First-principles data

HSE06 predicts that CsNbO3 in Amm2 has a calculated electronic band gap of 5.1 eV.
RPBE gives Na2TaNbO6 in P4/mmm (remark: doubtful) a hole effective mass (harmonic mean over directions) of 1.674 m₀.
MACE-MPA-0 (machine-learned potential) gives MnFe2Ni9 in Cmmm (+1.6% biaxial strain in the (001) plane) an E_strain of 4.732 meV/atom and an average in-plane normal stress (+ tensile, − compressive) of 4.038 GPa.
PBEsol+D3 gives InGa2Bi3 in P3m1 (+1.6% biaxial strain in the (0001) plane, other dimensions held) a DOS within ~0.2 eV of EF of 0.120 states/eV per atom.
PBE gives KAlF4 in I-4m2 (+1.5% shear strain between [100] and [001]) a direction-averaged optical dielectric constant of 1.820.
PET-OMAD-S (machine-learned potential) predicts that CaCuP in P6_3/mmc (-1.5% uniaxial strain along [0001]) has a V/N of 18 Å³/atom.
GW (G₀W₀@PBE) gives WSeTe in P6_3mc a calculated electronic band gap of 0.9 eV.
HSE06@PBE gives CsCNSe in Pnma a calculated min. direct gap of 4.870 eV.
PBEsol gives V4C3N in Pm-3m a V/N of 9 Å³/atom.
HSE03 predicts that BaSrPt2O6 in P-6m2 (at 5 GPa) has a calculated min. direct gap of 3.497 eV.
PBE+D3(BJ) gives Mo4S3Se4Te in Pm (-1% uniaxial strain along [010]) an E_strain of 1.221 meV/atom and an axial stress under uniaxial loading (tensile positive) of -1.913 GPa.
B3LYP gives SrTiO3 in P4/mbm a calculated electronic band gap of 3.6 eV. Measurements on SrTiO3 (Pm-3m) find a band gap of 3.2 eV (bulk).
r2SCAN gives ZrTi3Nb2N6 in P4/mmm (+4.5% uniaxial strain along [100], other dimensions held) an average nearest-neighbor distance of 2.127 Å, a min. Nb–1NN distance of 2.129 Å and a distance from niobium to the furthest atom in its first coordination sphere of 2.331 Å.
MACE-MPA-0 (machine-learned potential) predicts that Ta4Al3C6 in P6_3/mmc has a G_VRH of 146.4 GPa, a Hill Young's modulus EH of 371.8 GPa, an elastic stiffness constant C11 of 511.4 GPa, an elastic stiffness constant C12 of 199.3 GPa, an elastic stiffness constant C13 of 167.5 GPa and an elastic stiffness constant C33 of 371.7 GPa.
PET-MAD-S 1.6 (machine-learned potential) predicts that Ti3Mo5N8 in Pmm2 (-1.5% uniaxial strain along [001]) has an E_strain of 2.869 meV/atom and an axial stress under uniaxial loading (tensile positive) of -5.965 GPa.
PBEsol predicts that Ga5Al5C6As2 in P3m1 (+1% biaxial strain in the (0001) plane, other dimensions held) has an average nearest-neighbor distance of 2.088 Å, a min. Ga–1NN distance of 1.990 Å and a distance from gallium to the furthest atom in its first coordination sphere of 2.413 Å.
HSE06 gives HfZr2VO8 in Amm2 a calculated electronic band gap of 2.3 eV.
SevenNet-0 (machine-learned potential) gives CaCu5-type YCo5 (-0.75% uniaxial strain along [0001]) an E_strain of 0.416 meV/atom and an axial stress under uniaxial loading (tensile positive) of -1.283 GPa.
PET-OMat-S (machine-learned potential) gives PtNiGe3 in P3m1 (remark: without LO-TO splitting) a highest optical phonon frequency at Γ of 202 1/cm.
PBE gives Mg2CdZnSe4 in Pm an electron effective mass m* of 0.14 m₀.
PBEsol predicts that WMoTe4 in P-6m2 has an electron effective mass m* of 0.44 m₀.
MACE-MPA-0 (machine-learned potential) predicts that Fe2HfSi2 in Pbcm (-4.5% biaxial strain in the (100) plane, other dimensions held) has an E_strain of 88.76 meV/atom and an average in-plane normal stress (+ tensile, − compressive) of -29.30 GPa.
Vashishta (force field) gives 6H-SiC (started as P63mc) a V/N of 10 Å³/atom. Experimentally, it has a volume of 10.36 Å³/atom (6-layer polytype, diffraction).
CHGNet 0.3.0+D3(BJ) (machine-learned potential) gives ScGaAlN3 in I4mm (-2% biaxial strain in the (001) plane) an E_strain of 6.139 meV/atom and an average in-plane normal stress (+ tensile, − compressive) of -5.530 GPa.